Simulation summary

According to PBE0, Ca2Ga2O2Se3 [P-3m1] has a calculated bandgap of 1.42 eV.
According to DD-r2SCANH with spin-orbit coupling, YSb3Se6 [P21/m] has a calculated bandgap of 1.00 eV.
According to r2SCAN+rVV10, SiS2 [P2_1/c] has a calculated bandgap of 3.36 eV.
According to HSEsol, MgCd2ZnTe4 [I-4] has a calculated bandgap of 2.07 eV.
According to hybrid DFT (HSE06), Nb4Al3C6 [P63/mmc] has a calculated bandgap of 0.00 eV.
At the hybrid DFT (HSE06) level, BaAgP [P6_3/mmc] shows a calculated bandgap of 0.74 eV.
According to hybrid DFT (HSE06), Tl2HgSnSe4 [I-42m] has a calculated bandgap of 1.30 eV. Measurements on it find a band gap of 1.26 eV.
At the hybrid DFT (HSE06) level, CaMnTeO6 [P312] shows a calculated bandgap of 4.36 eV.